First-principles data

DFT (PBEsol) run on B2 MgAg, at 16 gigapascals finished: a = 3.119 angstrom, mass per unit volume = 7.234 g/cm³, average nearest-neighbor distance ⟨d_NN⟩ = 2.701 angstrom, shortest bond length from Ag to its first coordination sphere = 2.701 angstrom, longest Ag–neighbour distance in the first coordination sphere = 2.701 angstrom, volumetric strain = -14.25 %; vs experiment: MgAg (beta', Pm-3m) at ambient pressure: density 6.033 g/cm³ (single crystal, 300 K); MgAg (Pm-3m) at ambient pressure: a = 3.302 Å (diffraction)
DFT (PBEsol) run on ZrAgGe (space group I4/mmm) finished: a = 3.876 angstrom, unit cell dimension c = 14.30 angstrom, mass per unit volume = 8.402 g/cm³, average nearest-neighbor distance ⟨d_NN⟩ = 2.721 angstrom, shortest bond length from Ge to its first coordination sphere = 2.711 angstrom, longest Ge–neighbour distance in the first coordination sphere = 2.785 angstrom
DFT (PBE) run on NaLaZr₂O₆ (space group Imm2) finished: a = 5.850 angstrom, length of lattice vector b = 8.147 angstrom, unit cell dimension c = 5.777 angstrom, mass per unit volume = 5.311 g/cm³, average nearest-neighbor distance ⟨d_NN⟩ = 2.159 angstrom, minimum distance from Zr to any other atom = 2.088 angstrom
PBE+U run on Ba₄CrO₆ (space group R3̄c) finished: a = 10.21 angstrom, unit cell dimension c = 12.83 angstrom
PBE+U run on Co₂VAsO₇ (space group Cm) finished: a = 6.489 angstrom, length of lattice vector b = 8.700 angstrom, unit cell dimension c = 4.964 angstrom, interaxial angle β in the conventional cell = 102.7 °
DFT (PBE) run on rutile SnO₂, uniaxially strained by +1.5% along [001] finished: a = 4.806 angstrom, unit cell dimension c = 3.291 angstrom, mass per unit volume = 6.585 g/cm³, average nearest-neighbor distance ⟨d_NN⟩ = 2.086 angstrom, shortest bond length from O to its first coordination sphere = 2.086 angstrom, longest O–neighbour distance in the first coordination sphere = 2.105 angstrom; vs experiment: unstrained SnO2 (rutile, P42/mnm): a = 4.738, c = 3.188 Å (299 K, X-ray diffraction); unstrained SnO2 (tetragonal, P42/mnm): density 7 g/cm³
r²SCAN+D3(BJ) run on NbW₃S₂Se₆ (space group P3m1) finished: a = 3.302 angstrom, unit cell dimension c = 25.61 angstrom, mass per unit volume = 8.120 g/cm³, average nearest-neighbor distance ⟨d_NN⟩ = 2.506 angstrom, shortest bond length from Se to its first coordination sphere = 2.530 angstrom, longest Se–neighbour distance in the first coordination sphere = 2.566 angstrom
DFT (PBEsol) run on L21 CrRu₂Si (remark: not the ground state) finished: a = 5.861 angstrom, mass per unit volume = 9.311 g/cm³, average nearest-neighbor distance ⟨d_NN⟩ = 2.538 angstrom
DFT (PBEsol) run on Sb₄Se₅S, freestanding sheet, -0.8% in-plane uniaxial strain perpendicular to the shortest lattice vector finished: a = 3.917 angstrom, length of lattice vector b = 13.99 angstrom, average nearest-neighbor distance ⟨d_NN⟩ = 2.609 angstrom, thickness excluding van der Waals radii = 6.917 angstrom, shortest bond length from Se to its first coordination sphere = 2.615 angstrom, longest Se–neighbour distance in the first coordination sphere = 3.143 angstrom
r2SCAN meta-GGA run on NaBe₂BO₃F₂ (space group R32), at 5 gigapascals finished: a = 4.385 angstrom, unit cell dimension c = 13.92 angstrom, mass per unit volume = 2.962 g/cm³, average nearest-neighbor distance ⟨d_NN⟩ = 1.558 angstrom, average distance from the Na site to its 6 nearest neighbors = 2.542 angstrom
DFT (PBE) run on AgBiV4O12 (space group P-1) finished: a = 5.671 angstrom, length of lattice vector b = 7.287 angstrom, unit cell dimension c = 7.311 angstrom, mass per unit volume = 4.196 g/cm³, average nearest-neighbor distance ⟨d_NN⟩ = 1.792 angstrom
r2SCAN meta-GGA run on PbSi₃C₂Ge₂ (space group Cmm2), uniaxially strained by -2% along [001] finished: a = 6.379 angstrom, length of lattice vector b = 7.955 angstrom, unit cell dimension c = 5.264 angstrom, mass per unit volume = 5.728 g/cm³, average nearest-neighbor distance ⟨d_NN⟩ = 2.104 angstrom, shortest bond length from Pb to its first coordination sphere = 2.501 angstrom